Calculated properties

compound, space group, case, method, remark, result, measured
CdScAsS, No. 160, -, HSE, -, volume 27.0 Å³ per atom, -
CuCNTe, No. 186, -, HSE, -, calculated band gap 2.32 eV, -
HgGa₂Se₂Te₂, No. 5, -, DD-r²SCANH, -, calculated smallest direct gap 1.576 eV, -
Ca2Zn3O5, R3m, -, r²SCAN, -, electron effective mass 0.28 electron masses, -
RbKMg2Sb2, P4mm, -, r²SCAN, -, formation energy -0.73 eV per atom, -
β-BeO, -, -, r²SCAN+rVV10, -, volume 7.1 Å³ per atom, volume 6.97 Å³/atom (diffraction)
Na2AcYTe3S, Pm, -, rVV10, -, calculated band gap 1.38 eV, -
Au₁₀InSn, No. 12, -, r²SCAN+SOC, -, volume 18.1 Å³ per atom, -
Ru5Si, Cmmm, -, GGA-PBEsol, -, calculated band gap 0.00 eV, -
AgCu₂AsSe₄, No. 121, using the AgCu₂AsS₄ cell parameters, HISS, -, calculated smallest direct gap 1.494 eV, -
Mo, No. 70, -, TM, -, calculated band gap 0.00 eV, "Mo (Im-3m): band gap 0 eV (a metal, no gap)"
ordered Sr₀.₅Ca₀.₅RuSi₀.₂₅Ge₀.₇₅, No. 107, "(001) biaxial strain, ε = +2.4%", r²SCAN, -, "density of states within about 0.4 eV of the Fermi level 0.358 states/eV per atom; energy relative to the unstrained cell 13.26 meV/atom; mean in-plane stress, positive in tension 4.073 GPa", -
CrPd₄, No. 87, -, MACE-MPA-0 (machine-learned potential), not the ground state, shear modulus (Hill average) 56.02 GPa; Young's modulus (Hill average) 149.5 GPa; elastic constant C11 213.7 GPa; elastic constant C12 110.7 GPa; elastic constant C13 130.9 GPa; elastic constant C33 182.7 GPa, -
SnNbAsO₆, No. 149, -, HSE, -, calculated band gap 2.36 eV, -
ordered In₀.₆Ga₀.₄P₀.₈Sb₀.₂, No. 160, -, r²SCAN, -, lowest optical phonon at the zone centre (negative if imaginary) 29.91 cm⁻¹, -
SnSi5, Imm2, -1.5% uniaxial strain along [001], GFN1-xTB (tight binding), -, volume 23.2 Å³ per atom, -
MgPb₅SSe₅, No. 10, -, HSE, -, calculated smallest direct gap 0.803 eV, -
Mg2SnPb3As4, Pm, -, AM05, doubtful: it includes the strain energy of another functional's geometry, formation energy -0.18 eV per atom, -
TiNi2Al9, P-1, -, r²SCAN, -, transverse speed of sound in a polycrystal 3.476 km/s; elastic Debye temperature 475.1 K, -
ordered AlP₀.₈As₀.₂, No. 160, -, LAK, -, calculated band gap 2.06 eV, -
RaSnF₆, No. 148, under an applied pressure of 3 GPa, SOGGA11-X, -, calculated smallest direct gap 10.09 eV, -
Ca₂MgS₃, No. 71, -, rev-vdW-DF2, -, formation energy -2.08 eV per atom, -
HfSnPt₂Se₈, No. 10, -, r²SCAN+D3(BJ), -, hole mass (harmonic mean over directions) 0.488 m_e, -
InScCu₄, No. 216, -, MACE-MPA-0 (machine-learned potential), without LO-TO splitting, highest zone-center phonon 276 cm⁻¹, -
RuAl₂, No. 139, -, r²SCAN, -, lattice constant a 3.122 Å; lattice constant c 8.444 Å; density 6.255 g/cm³; mean distance to the nearest neighbour 2.584 Å; mean distance from Al to its 14 nearest neighbours 2.796 Å, RuAl2 (Fddd): density 6.206 g/cm³ (X-ray)
AgCuCdSnSe4, I-4, -, r²SCAN, -, density 5.692 g/cm³; mean distance to the nearest neighbour 2.492 Å; lattice constant a 5.984 Å; lattice constant c 11.71 Å; mean distance from the Sn site to its 4 nearest neighbours 2.579 Å, -
Ta₂WN₃, No. 190, -, PET-OMat-S (machine-learned potential), -, lowest optical phonon at the zone centre (negative if imaginary) 136.9 cm⁻¹, -
CsKBi2O4, C2, -, GGA-PBEsol, -, mean electronic relative permittivity 4.042; long-wavelength refractive index (mean over directions) 2.010, -
CaScCu₂Si₂, No. 164, -, r²SCAN-L, -, formation energy -0.53 eV per atom, -
ZrTeHCl, No. 160, -, r²SCAN+D3(BJ), -, hole mass (harmonic mean over directions) 0.799 m_e, -
CaMgInZn₂, No. 22, -, HSE, -, volume 22.7 Å³ per atom, -
Ga₃Al₄As₇, No. 119, -, r²SCAN, -, electron effective mass 0.13 electron masses, -